Computed values

trigonal Ge₇C₉ (space group P3m1, no. 156)
functional: PBEsol
volume: 11.3 Å³/atom

orthorhombic Cs₂SnSb₂ (space group Ibam, no. 72)
functional: PBEsol
volume: 45.8 Å³/atom

hexagonal LaCuTe (space group P-6m2, no. 187)
functional: HSE12
volume: 24.5 Å³/atom

wurtzite ZnTe, -1.2% biaxial strain in the (0001) plane
functional: Stillinger-Weber (force field)
volume: 28.0 Å³/atom
experiment: unstrained ZnTe (P63mc): volume 27.59 Å³/atom (diffraction)

InAl4PAs4 (space group Imm2)
functional: HSE06
volume: 23.4 Å³/atom

rhombohedral Ti₃C (space group R-3c, no. 167)
functional: mBEEF
volume: 14.2 Å³/atom

SnGeSi (space group P3m1), -2% biaxial strain in the (0001) plane
functional: PBEsol
volume: 24.8 Å³/atom

NbOBr2 (space group C2)
functional: LDA
volume: 21.8 Å³/atom

tetragonal ordered Ta₀.₅Nb₀.₅Rh₂Al₃ (space group I4/mmm, no. 139)
functional: r²SCAN
volume: 14.3 Å³/atom

orthorhombic Fe₂BiSbO₈ (space group Immm, no. 71)
functional: PBEsol
volume: 11.1 Å³/atom

L10 VPt, -2% uniaxial strain along [001]
functional: r²SCAN
volume: 13.9 Å³/atom
experiment: unstrained VPt (P4/mmm): volume 14.08 Å³/atom (diffraction)

alpha-BiFeO₃
functional: HSE06
volume: 12.6 Å³/atom
experiment: volume 12.46 Å³/atom (298 K, diffraction)

monoclinic Ta₂V₄N₃ (space group C2/m, no. 12)
functional: r²SCAN
volume: 11.4 Å³/atom

rhombohedral Li₂CaPbBr₆ (space group R3, no. 146)
functional: PBEsol
volume: 27.8 Å³/atom

cubic NiSn₂ (space group Fm-3m, no. 225)
functional: LDA
volume: 19.5 Å³/atom

tetragonal CoAuIn₄ (space group P4/mmm, no. 123)
functional: PET-OMat-S (machine-learned potential)
volume: 22.2 Å³/atom